Simulation summary

When Ni2V (Immm) is measured, the volume is 11.57 Å³/atom (diffraction). When MoPt2-type Ni2V is calculated with GGA-PBEsol, the V/N is 11.0 Å^3/atom.

We ran HSE06 hybrid DFT on Ga4O12SbSc3 (#3) and found that its average bond length from Sc to its 6 closest atoms is 2.156 angstrom and its average bond length from Sb to its 6 closest atoms is 2.308 angstrom.

We ran DFT-LDA on RaSnO3 (Pm-3m) and found that its V/N is 14.2 Å^3/atom.

When CdHg2ZnS4 (I-42m) is calculated with PET-OMAD-S (machine-learned potential), the ΔH_f is -0.45 eV atom⁻¹.

When Fe2S3Y (#164) is calculated with DFT-LDA (remark: not the ground state), the mean density of states in a window of roughly ±0.2 eV centred on E_F is 1.271 states/eV per atom, the spin polarization near E_F is -77.16 % and the largest single-site spin moment (m_max) is 3.063 μ_B.

Experiment gives O3W (P4/nmm) a volume of 13.83 Å³/atom (diffraction). When tetragonal O3W (#129) is calculated with MS-PBEl, the V/N is 14.3 Å^3/atom.

We ran sX-LDA on Ba2F2OSe2Zn2 (#139) and found that its computed E_g is 2.62 eV.

When O8Pb2SiSn (#71) is calculated with SevenNet-l3i5 (machine-learned potential) (remark: doubtful: the cell is unstable against strain in DFT), the B_0 is 146 GPa.

We ran PET-OMAD-S (machine-learned potential) on CuGaZr4 (#97) and found that its ΔH_f is -0.29 eV atom⁻¹.

We ran r²SCAN+D3(BJ) on As2O7Sc2Sr (#155) and found that its CBM effective mass is 5.10 m_0.

When Al4SnO8 (C2/m) is calculated with MACE-MPA-0 (machine-learned potential) (remark: without LO-TO splitting), the highest Γ-point phonon frequency is 806 1/cm.

When HfZn (#129) is calculated with r2SCAN meta-GGA, the lowest q = 0 optical phonon frequency ν_opt (minus sign if imaginary) is 104.7 1/cm.

When Ir2Nb3Zr3 (#155) (on the lattice of Ti3Nb3Ir2) is calculated with OFR2, the mean density of states in a window of roughly ±0.2 eV centred on E_F is 0.731 states/eV per atom.

We ran GGA-PBEsol on AuGa2SrZn (#119) and found that its mean density of states in a window of roughly ±0.2 eV centred on E_F is 0.430 states/eV per atom, its Hill-averaged shear modulus G_H is 24.94 GPa, its Young's modulus (Voigt–Reuss–Hill average) is 66.70 GPa, its c11 is 110.2 GPa, its c12 is 31.52 GPa and its c13 is 57.38 GPa.

When Au5SbSi (#123) is calculated with GGA-PBEsol, the computed E_g is 0.00 eV.

When Au2C8CsN8Rb5 (#1) is calculated with r2SCAN meta-GGA, the ΔH_f is -0.27 eV atom⁻¹.

We ran r2SCAN meta-GGA on Pt3Al (Pm-3m) and found that its V/N is 14.7 Å^3/atom.

When In3Al2GaSb6 (P31m) is calculated with r2SCAN meta-GGA, the hole effective mass m_h* harmonically averaged over directions is 0.109 m_0, the highest Gamma-point phonon wavenumber of the calculated cell is 302.0 1/cm and the enthalpy of mixing ΔH_mix from the P3m1 end members InGaSb2 and InAlSb2 is 1.166 meV per atom.

When ClF2Na3 (#164) is calculated with r2SCAN meta-GGA (remark: without LO-TO splitting), the highest Γ-point phonon frequency is 327 1/cm.

When N2Y3 (#12) is calculated with HSE06 hybrid DFT, the V/N is 18.3 Å^3/atom.

When BaSrSeSO8 (P3m1) (+1% biaxial strain in the (10-10) plane) is calculated with HSE06 hybrid DFT, the computed E_g is 6.17 eV.

When AuZnZr2 (#123) is calculated with AM05, the V/N is 18.4 Å^3/atom.

When PtNi2Al3 (P4/mmm) is calculated with HSE06 hybrid DFT, the V/N is 12.6 Å^3/atom.

We ran GGA-PBEsol on Pb2CdSn3S6 (C2/m) and found that its Hill-averaged shear modulus G_H is 24.80 GPa, its Young's modulus (Voigt–Reuss–Hill average) is 64.40 GPa, its Poisson's ratio (Hill) is 0.298, its longitudinal wave velocity of the polycrystalline aggregate is 3.730 km s⁻¹ and its transverse sound velocity v_t of the polycrystalline aggregate is 1.999 km s⁻¹.